DFT results

| crystal | space group | case | lab value | method | theoretical minimum direct band gap [eV] |
|---|---|---|---|---|---|
| B1 barium sulphide | - | - | smallest direct gap = 3.94 eV (NaCl type, single crystal, 2 K, direct gap at X point) | GW (G0W0 from PBEsol) | 3.622 |
| NaCl-type caesium fluoride | - | under 6 GPa pressure | - | HSE06@PBE | 7.365 |
| rock salt rubidium iodide | Fm-3m | - | band gap = 6.1 eV (rocksalt) | PBEsol | 3.786 |
| Ga2AlN3 | P3m1 | - | Ga2AlN3 (alloy, P63mc): band gap = 4.09 eV (film, photoluminescence peak) | GW (G0W0 from PBE) | 3.609 |
| zinc blende cadmium(II) selenide | F-43m | ε_biax = +1.6% in the (001) plane, all other strains zero | unstrained CdSe (zincblende, F-43m): band gap = 1.7 eV (300 K) | HSE06@PBE | 1.262 |
| w-boron nitride | P63mc | - | BN (hexagonal (h-BN), P63/mmc): smallest direct gap = 6.4 eV (film, 300 K, photocurrent spectroscopy) | GW (G0W0 from PBE) | 10.26 |
| CdAs2O6 | P-31m | at 3 GPa | - | HSE06 | 4.370 |
| 2H-carborundum | P63mc | - | SiC (cubic, F-43m): smallest direct gap = 6.0 eV (300 K) | GW (G0W0 from PBE) | 4.999 |
| zinc blende gallium(III) arsenide | - | under 3 GPa pressure | GaAs (sphalerite, F-43m) at ambient pressure: band gap = 1.43 eV (at Γ) | GW (G0W0 from LDA) | 1.323 |
| Al2BP3 | P3m1 | - | - | BLYP | 1.161 |
| zinc blende aluminium phosphide | - | ε_biax = -1% in the (001) plane | unstrained AlP (cubic, F-43m): smallest direct gap = 3.6 eV (4.2 K, at Γ point) | B3LYP | 4.858 |
| PbCN2 (lead carbodiimide) | R-3m | in the CaCN2 lattice | - | PBE0@PBE | 3.125 |
| ordered In0.5Ga0.5N | P-4m2 | ε_biax = -2% in the (110) plane | In0.5Ga0.5N (alloy, wurtzite, P63mc): band gap = 1.75 eV (film, 295 K, optical absorption) | HSE06@PBE | 1.350 |
| zinc blende boron monoarsenide | - | [111] axis strained uniaxially by +1.2% | unstrained BAs (F-43m): smallest direct gap = 4.12 eV (298 K, ellipsometry) | LDA | 3.085 |
| TlCl (thallous chloride) | Fm-3m | in the CsCl lattice | unstrained TlCl (Pm-3m): smallest direct gap = 3.42 eV | GW (G0W0 from PBE) | 4.894 |
| beta-potassium bismuth disulfide | - | in the TlBiS2 lattice | unstrained KBiS2 (alloy, Fm-3m): band gap = 1.23 eV (diffuse reflectance) | PBE | 1.739 |